DFT results

MgSi3 (P-6m2); GGA-PBE; volume 16 Å³/atom
AlN (F-43m), +1% biaxial strain in the (111) plane; PET-OMAD-S (machine-learned potential); strain energy Es 3.064 meV/atom; average in-plane stress (tensile positive) 4.533 GPa
CaHCl (No. 194); PET-OMAD-S (machine-learned potential); lowest ω_opt(Γ) (< 0 if imaginary) 145.0 cm^-1
CdZnSe2 (P3m1), +0.5% uniaxial strain along [0001]; PBE+D3(BJ); harmonic mean of the directional hole effective masses 0.203 m0; strain energy Es 0.173 meV/atom; axial stress under uniaxial loading (tensile positive) 0.434 GPa
Te (No. 221); PET-MAD-S 1.6 (machine-learned potential); bulk modulus B 48 GPa; vs experiment: Te (hexagonal, P3121): bulk modulus 23.02 GPa
ordered In0.75Ga0.25P (No. 8), under biaxial strain of -0.5% in the (100) plane; GGA-PBE; lattice constant a 15.33 Å; b lattice parameter 4.102 Å; cell length c 7.113 Å; calculated density 4.503 g/cm3; ⟨dNN⟩ 2.479 Å; shortest In–neighbor distance in the first coordination shell 2.526 Å
SnSi11 (No. 8), ε_biax = +3% in the (001) plane, all other strains zero; GGA-PBEsol; strain energy Es 22.77 meV/atom; average in-plane stress (tensile positive) 5.423 GPa
MoReS3Se (No. 156); r2SCAN+rVV10; DOS within ~0.4 eV of EF 0.392 states/eV per atom; spin polarization around the Fermi energy 31.52 %; maximum atom-resolved spin moment 0.701 μ_B
KNbS3 (No. 160); r²SCAN; volume 24 Å³/atom
ErMn2Ga2Al8 (No. 63); GGA-PBE; volume 16 Å³/atom
Sm2TiAlO6 (No. 123); SCAN; net magnetization 1.1 μB/atom
WN2 (No. 194); GGA-PBEsol (remark: without LO-TO splitting); highest phonon wavenumber at q = 0 (without LO–TO splitting) 1145 cm^-1
SnGe (F-43m); r²SCAN (remark: without LO-TO splitting); highest phonon wavenumber at q = 0 (without LO–TO splitting) 238 cm^-1
ordered ZnSe0.2Te0.8 (No. 160); GGA-PBEsol; harmonic mean of the directional hole effective masses 0.189 m0
ordered GaTe0.5Se0.5 (No. 160); PET-OMAD-S+D3(BJ) (machine-learned potential); lowest ω_opt(Γ) (< 0 if imaginary) 48.73 cm^-1
CrMoN2 (No. 51); GGA-PBEsol (remark: doubtful: the cells may differ in a second way, such as a distortion that only some of them made, so their differences needn't come from the stated change); DOS within ~0.4 eV of EF 0.615 states/eV per atom; ΔE relative to the Cm configuration 19.85 meV/atom
KScF4 (I-4m2); GGA-PBE; volume 18 Å³/atom; vs experiment: KScF4 (C2/m): volume 16.71 Å³/atom (293 K, diffraction)
LiCo3C (No. 221), treated as non-magnetic; RPBE (remark: doubtful: it includes the strain energy of another functional's geometry); relative energy (reference: run with ferromagnetic initial moments) 51.72 meV per Co atom
rocksalt MnS, external pressure of 3 GPa; revPBE (remark: not the ground state); net magnetization 2.3 μB/atom
TaNbC (No. 164); PET-OMat-S (machine-learned potential); E_f -0.6 eV/atom
alpha-cristobalite SiO2; r²SCAN; calculated VBM–CBM gap 6.2 eV; vs experiment: SiO2 (α-quartz, P3121): band gap 8.9 eV
MoSe2, 2D sheet, uniaxial strain εyy = +2%, y in-plane and ⊥ shortest lattice vector; GGA-PBEsol; lowest ω_opt(Γ) (< 0 if imaginary) 165.9 cm^-1
Ba2LaFe3O9 (No. 164), uniaxially strained by +1% along [11-20]; DFT-LDA; DOS within ~0.4 eV of EF 0.341 states/eV per atom; spin polarization around the Fermi energy -48.57 %; maximum atom-resolved spin moment 2.590 μ_B; strain energy Es 0.890 meV/atom; axial stress under uniaxial loading (tensile positive) 2.746 GPa
monoclinic CoGe (C2/m); r²SCAN; calculated VBM–CBM gap 0.0 eV; vs experiment: CoGe (P213): band gap 0 eV (metallic, no gap)